Computed values

O4 Ti1 V1 [Pc, monoclinic], sheared by +1.12% between the [001] and [010] axes by PBEsol → net magnetic moment 0.17 μB/atom
Mn2Sb2Te5 [P-3m1], +3% shear strain between [1-100] and [0001] by HSEsol → net magnetic moment 1.11 μB/atom
L10 CoPd by LDA → net magnetic moment 1.05 μB/atom; vs measured: CoPd (Fm-3m): saturation moment per atom 1.16 μB (extrapolated to 0 K and infinite field, magnetic induction)
K4Mn3ZnF12 [Im-3m] by r2SCAN → net magnetic moment 0.25 μB/atom
PrYAl4 [F-43m] by PBE → net magnetic moment 0.43 μB/atom
Al3 Cu1 Pr1 [I4mm, tetragonal], sheared by +1.5% between the [110] and [001] axes by PBEsol → net magnetic moment 0.43 μB/atom
Co1 F4 Li1 [P21/c, monoclinic], [100] axis strained uniaxially by -3% by AM05 (remark: not the ground state) → net magnetic moment 0.67 μB/atom
F7 V1 Y1 [P21/m, monoclinic] by PBE+U → net magnetic moment 0.11 μB/atom
TiAl3O6 [R3], on the lattice of YAl3O6 by LDA → net magnetic moment 0.10 μB/atom
Fe2 Ni1 Ru1 [P4/mmm, tetragonal] by TPSS → net magnetic moment 1.76 μB/atom
Sr3MnSb2O9 [P63/mmc] by PBE+U → net magnetic moment 0.33 μB/atom
Fe1 Ni2 Pt1 [Pmmm, orthorhombic] by LAK → net magnetic moment 1.27 μB/atom
Mn2AuAl [Pmmm] by r2SCAN → net magnetic moment 1.76 μB/atom
Co4 Fe1 O5 [P-1, triclinic] by r2SCAN → net magnetic moment 0.00 μB/atom
LiNbO3-type TiFeO3 by LDA → net magnetic moment 0.80 μB/atom
Co1 Ni1 Pt1 Ru1 [Pmmm, orthorhombic] by revPBE → net magnetic moment 0.70 μB/atom
Ba4 Co2 Cr2 O9 [Fmm2, orthorhombic] by PBE+U → net magnetic moment 0.00 μB/atom
Bi2Ni2Al2O9 [Pbam] by r2SCAN → net magnetic moment 0.13 μB/atom
CsLuMn2O6 [P-6m2] by PBEsol → net magnetic moment 0.57 μB/atom
chromia (Cr2O3) [R-3c, rhombohedral], [0001] axis strained uniaxially by -1.5% by LDA → net magnetic moment 0.00 μB/atom
Co1 Cu1 [P-6m2, hexagonal], (10-10) biaxial strain, ε = +1.5% by LDA → net magnetic moment 0.73 μB/atom
Au1 Cr4 In1 S8 [F-43m, cubic], ↑↓↑↓ spin stacking of (001) planes by PBEsol → net magnetic moment 0.00 μB/atom
Fe2RuPt [P4/mmm], at 2 GPa by vdW-DF-cx → net magnetic moment 1.41 μB/atom
Fe3N4 [Fd-3m], on the lattice of Fe3O4 by AM05+U → net magnetic moment 0.34 μB/atom
MgMnAlO4 [Imma] by PBE+U → net magnetic moment 0.00 μB/atom
iron platinum (FePt) [Imm2, orthorhombic] by PBE → net magnetic moment 1.61 μB/atom; vs measured: FePt (P4/mmm): saturation moment per atom 1.7 μB (magnetization)
Cr1 S4 V1 [P-6m2, hexagonal], in the unit cell of MoCrS4 by rVV10 → net magnetic moment 0.14 μB/atom
LuFeBC [P4mm] by PBEsol → net magnetic moment 0.36 μB/atom
Ba1 Cu1 Fe1 O5 Y1 [P4mm, tetragonal], [001] axis strained uniaxially by -1.5% by revPBE → net magnetic moment 0.47 μB/atom
Ni5CoSn2 [Amm2], at 5 GPa by LDA → net magnetic moment 0.00 μB/atom
Ga6 Gd1 Na1 [P4/mmm, tetragonal] by LDA → net magnetic moment 0.88 μB/atom
Mn3NiN [P4/mmm], -1% uniaxial strain along [110] by PBEsol → net magnetic moment 0.91 μB/atom